Computed values

PBEsol0 predicts that O$_{10}$Sr$_4$Ti$_3$ (I4/mmm) has a calculated largest energy gap near the Fermi level of 4.017 eV and a calculated occupied-unoccupied gap of 4.017 eV. Measurements on O10Sr4Ti3 (I4/mmm) find a band gap of 3.39 eV (film, 49.3 nm, in the basal plane, ellipsometry and reflectivity).

r2SCAN meta-GGA gives a substitutional Pb impurity at the Sn site in ordered Sn$_{0.25}$Ge$_{0.75}$Se$_{0.25}$Te$_{0.75}$ (Pm) (sublattice concentration 1/4) a calculated largest energy gap near the Fermi level of 0.493 eV and a calculated occupied-unoccupied gap of 0.493 eV.

HISS predicts that a neutral S interstitial in Cu2CdSnS3Se (Cm) (32-atom cell) has a calculated largest energy gap near the Fermi level of 1.412 eV and a calculated occupied-unoccupied gap of 1.412 eV.

r2SCAN+D4 predicts that a substitutional Zn impurity at the Mg site in H$_5$MgRb$_3$ (I4/mcm) (sublattice concentration 1/4) has a calculated largest energy gap near the Fermi level of 3.506 eV and a calculated occupied-unoccupied gap of 3.506 eV.

GGA-PBEsol gives a neutral Al vacancy in InAl2As3 (Cmc21) (36-atom cell) a calculated largest energy gap near the Fermi level of 0.930 eV and a calculated occupied-unoccupied gap of 0.000 eV.

HSE06 hybrid DFT gives Zn substituting for Ga (next to 3 As and 1 P) in In5Ga3PAs7 (Pmm2) (1 in 6) a calculated largest energy gap near the Fermi level of 0.616 eV and a calculated occupied-unoccupied gap of 0.000 eV.

PBE0 gives rhombohedral diantimony tritelluride (R$\bar{3}$m) a calculated largest energy gap near the Fermi level of 0.914 eV and a calculated occupied-unoccupied gap of 0.914 eV. In experiments on it, the band gap is 0.3 eV (tetradymite, 298 K).

HSE06 hybrid DFT predicts that a substitutional Y impurity at the In site in cadmium indium oxide (I4$_1$/amd) (sublattice concentration 1/8) has a calculated largest energy gap near the Fermi level of 2.710 eV and a calculated occupied-unoccupied gap of 2.710 eV.

HISS gives a substitutional Y impurity at the Ba site in Ba$_4$LiO$_{12}$Sb$_3$ (Im$\bar{3}$m) (sublattice concentration 1/8) (remark: doubtful: the moment doesn't fit the electron count, so bands are partly filled on this k-mesh) a calculated largest energy gap near the Fermi level of 3.839 eV, a calculated occupied-unoccupied gap of 0.000 eV, a M$_{tot}$ per cell of 0.750 Bohr magnetons and a largest atomic spin magnetic moment of 0.032 Bohr magnetons.

SOGGA11 gives a neutral As-on-P antisite (site 2 of 3) in InGa6P3As4 (R3m) (42-atom cell) a calculated largest energy gap near the Fermi level of 0.690 eV and a calculated occupied-unoccupied gap of 0.690 eV.

HSE06 hybrid DFT gives Cs substituting for Ba (12-fold site) in Ba3SrNb2O9 (P-3m1) (1 in 9) a calculated largest energy gap near the Fermi level of 3.854 eV, a M$_{tot}$ per cell of 1 Bohr magnetons and a largest atomic spin magnetic moment of 0.157 Bohr magnetons.

HSE06 hybrid DFT predicts that a substitutional S impurity at the O site in delafossite CuO$_2$Y (R$\bar{3}$m) (sublattice concentration 1/26) has a calculated largest energy gap near the Fermi level of 3.941 eV and a calculated occupied-unoccupied gap of 3.941 eV. In experiments on undoped CuO2Y (phase not stated), the optical gap is 3.5 eV.

evGW0@PBEsol predicts that In2GaAl5N8 (Cm) has a calculated largest energy gap near the Fermi level of 3.140 eV and a calculated occupied-unoccupied gap of 3.140 eV.

sX-LDA predicts that Ge substituting for Ni in BaNiO3 (P63mc) (1 in 6) has a calculated largest energy gap near the Fermi level of 3.199 eV and a calculated occupied-unoccupied gap of 3.199 eV.

GW (G0W0@PBE) predicts that germanium carbide (P6$_3$/mmc) has a calculated largest energy gap near the Fermi level of 0.284 eV and a calculated occupied-unoccupied gap of 0.284 eV.

HSE06 hybrid DFT gives a neutral Hg vacancy (site 2 of 3) in ordered Hg$_{0.6}$Zn$_{0.4}$Se (Cm) (cell size N$_{atoms}$ = 30) a calculated largest energy gap near the Fermi level of 0.859 eV and a calculated occupied-unoccupied gap of 0.000 eV.

HSE06 hybrid DFT gives P substituting for Se (next to 4 Zn) in CdZn7S6Se2 (P1) (1 in 4) a calculated largest energy gap near the Fermi level of 2.118 eV and a calculated occupied-unoccupied gap of 0.000 eV.

TPSS predicts that P substituting for N in Ge2N2O (Cmc21) (6.25% P) has a calculated largest energy gap near the Fermi level of 2.817 eV and a calculated occupied-unoccupied gap of 2.817 eV.

PBEsol+U predicts that a substitutional Na impurity at the Ba site (site 2 of 2) in barium metatitanate (C222$_1$) (sublattice concentration 1/6) has a calculated largest energy gap near the Fermi level of 1.959 eV and a calculated occupied-unoccupied gap of 0.046 eV. Measurements on undoped BaTiO3 (P4mm) find a band gap of 3.25 eV.

HSE06 hybrid DFT predicts that Be substituting for Ge (site 2 of 2) in Ge (P43212) (1 in 24) has a calculated largest energy gap near the Fermi level of 0.494 eV and a calculated occupied-unoccupied gap of 0.000 eV.

r2SCANh predicts that a neutral O vacancy (3-fold site) in Cu$_3$O$_4$Ti (P2/m) (cell size N$_{atoms}$ = 32) has a calculated largest energy gap near the Fermi level of 0.827 eV, a calculated occupied-unoccupied gap of 0.827 eV, a M$_{tot}$ per cell of 2 Bohr magnetons and a largest atomic spin magnetic moment of 0.701 Bohr magnetons. Measurements on undoped Cu3O4Ti (phase not stated) find an optical gap of 2.15 eV ((Ahν)^1/2 plot, UV-Vis DRS Tauc plot).

HISS predicts that NOTa (C2/m) has a calculated largest energy gap near the Fermi level of 4.053 eV and a calculated occupied-unoccupied gap of 4.053 eV. In the lab, it shows an optical gap of 2.15 eV (roughly, at an unstated temperature).

r2SCAN meta-GGA gives B1 lead monoselenide a calculated largest energy gap near the Fermi level of 0.672 eV and a calculated occupied-unoccupied gap of 0.672 eV. Measurements on PbSe (Fm-3m) find a band gap of 0.28 eV (300 K).

r2SCAN meta-GGA predicts that neutral F at an interstitial site in B$_2$Cu$_2$O$_6$Sr (I4/mcm) (cell size N$_{atoms}$ = 44) (remark: not the ground state; doubtful: the moment doesn't fit the electron count, so bands are partly filled on this k-mesh) has a calculated largest energy gap near the Fermi level of 0.724 eV and a calculated occupied-unoccupied gap of 0.000 eV.

r2SCAN meta-GGA predicts that beta-bismuth orthoniobate has a calculated largest energy gap near the Fermi level of 3.050 eV and a calculated occupied-unoccupied gap of 3.050 eV. Measurements on it find an optical gap of 3.36 eV (at an unstated temperature, by diffuse reflectance, on a polycrystal).

HSE06 hybrid DFT gives Ag$_2$HgSe$_2$SiTe$_2$ (C2) a calculated largest energy gap near the Fermi level of 0.867 eV and a calculated occupied-unoccupied gap of 0.867 eV.

HISS predicts that silver bismuth tungstate (C2/m) has a calculated largest energy gap near the Fermi level of 4.496 eV and a calculated occupied-unoccupied gap of 4.496 eV.

DD-r2SCANH predicts that a substitutional Re impurity at the Ge site in GeO$_8$Zr$_3$ (I$\bar{4}$2m) (sublattice concentration 1/4) (remark: doubtful) has a calculated largest energy gap near the Fermi level of 2.394 eV.

LMBJ predicts that CdSTe$_2$Zn$_2$ (P3m1) has a calculated largest energy gap near the Fermi level of 1.936 eV and a calculated occupied-unoccupied gap of 1.936 eV.

B1WC predicts that a substitutional As impurity at the Se site in ordered CdS$_{0.25}$Se$_{0.25}$Te$_{0.5}$ (I$\bar{4}$2m) (sublattice concentration 1/4) has a calculated largest energy gap near the Fermi level of 0.433 eV, a M$_{tot}$ per cell of 0.997 Bohr magnetons and a largest atomic spin magnetic moment of 0.243 Bohr magnetons.

B1WC gives langasite-type Al$_3$Ca$_3$O$_{14}$Si$_2$Ta a calculated largest energy gap near the Fermi level of 6.203 eV and a calculated occupied-unoccupied gap of 6.203 eV.

DFT-LDA gives a substitutional Te impurity at the Se site (next to 3 Bi) in Ba$_2$Bi$_2$Se$_5$ (P$\bar{3}$m1) (sublattice concentration 1/20) a calculated largest energy gap near the Fermi level of 0.375 eV and a calculated occupied-unoccupied gap of 0.375 eV.